{"compound": "In4P3Sb", "space_group": "Amm2", "method": "TASK", "calculated minimum direct energy gap [eV]": 0.536}
{"compound": "Pd₃Cr₂C", "space_group": "P4₃32, cubic", "method": "PBE", "maximum spin magnetic moment on a single atom [Bohr magnetons]": 3.150}
{"compound": "Janus SnSSe", "space_group": "P3m1, trigonal", "system": "under biaxial strain of +0.75% in the (0001) plane", "method": "LDA", "energy difference ΔE with respect to the unstrained lattice [meV atom⁻¹]": 0.960, "average in-plane normal stress (+ tensile, − compressive) [GPa]": 0.964}
{"compound": "Ga₃ScCu₄O₈", "space_group": "P3̄m1, trigonal", "method": "PBEsol", "density ρ [g/cm3]": 5.811, "average nearest-neighbor distance [Å]": 1.883, "lattice constant a [Å]": 3.033, "lattice parameter c [Å]": 22.83, "⟨dNN⟩ (Sc site, 6-fold coordination) [Å]": 2.064}
{"compound": "zinc-blende GaAs", "space_group": "F-43m", "system": "+1.5% biaxial strain in the (110) plane", "method": "PBE", "volume per atom [Å3/atom]": 24.3, "measured": "unstrained GaAs (F-43m): volume 22.59 Å³/atom (diffraction)"}
{"compound": "Ni3Si", "space_group": "Pm-3m", "system": "+2% biaxial strain in the (001) plane", "method": "PBEsol", "calculated band-gap energy [eV]": 0.00, "measured": "unstrained Ni3Si (Pm-3m): band gap 0 eV (metallic, no gap)"}
{"compound": "Ni₆LiAsP₃", "space_group": "P6̄m2, hexagonal", "method": "PBE", "volume per atom [Å3/atom]": 12.2}
{"compound": "ordered Rb₀.₅K₀.₅AlF₄", "space_group": "Cmmm, orthorhombic", "method": "LDA", "effective mass of electrons [m₀]": 0.52}
{"compound": "beta-Si₃N₄", "system": "+2.4% (0001) biaxial strain, out-of-plane dimension fixed", "method": "MACE-MPA-0+D3(BJ) (machine-learned potential)", "energy difference ΔE with respect to the unstrained lattice [meV atom⁻¹]": 21.61, "average in-plane normal stress (+ tensile, − compressive) [GPa]": 13.11}
{"compound": "GaInO3", "space_group": "P63/mmc", "system": "on the lattice of ScInO3", "method": "HSE06", "calculated band-gap energy [eV]": 2.18, "measured": "unstrained GaInO3 (β-Ga2O3 type, C2/m): band gap 3.3 eV (approximate)"}
{"compound": "BaAl4", "space_group": "I4/mmm", "method": "AM05", "frequency of the lowest Γ-point optical mode (negative values denote imaginary frequencies) [cm⁻¹]": 81.78}
{"compound": "Be₃InPBi₂", "space_group": "P6̄m2, hexagonal", "method": "r²SCAN", "density ρ [g/cm3]": 6.400, "average nearest-neighbor distance [Å]": 2.455, "lattice constant a [Å]": 3.710, "⟨dNN⟩ (Bi site, 3-fold coordination) [Å]": 2.591}
{"compound": "Bi₂NiAu", "space_group": "P3̄m1, trigonal", "system": "using the PdNiBi₂ cell parameters", "method": "PBE", "calculated band-gap energy [eV]": 0.00}
{"compound": "K₃B₂Nb₃O₁₂", "space_group": "P31m, trigonal", "system": "under biaxial strain of +0.8% in the (0001) plane", "method": "SevenNet-l3i5 (machine-learned potential)", "energy difference ΔE with respect to the unstrained lattice [meV atom⁻¹]": 1.707, "average in-plane normal stress (+ tensile, − compressive) [GPa]": 2.423}
{"compound": "ordered Ba₀.₅Sr₀.₅TiO₃", "space_group": "P4/mmm, tetragonal", "system": "ordered, space group P4/mmm, 67% unlike pairs", "method": "PBEsol", "calculated band-gap energy [eV]": 1.76, "measured": "Ba0.5Sr0.5TiO3 (alloy, Pm-3m): band gap 3.46 eV (film, optical absorption edge)"}
{"compound": "GeSSe", "space_group": "C2/m, monoclinic", "method": "PBE+D3(BJ)", "frequency of the lowest Γ-point optical mode (negative values denote imaginary frequencies) [cm⁻¹]": 80.94}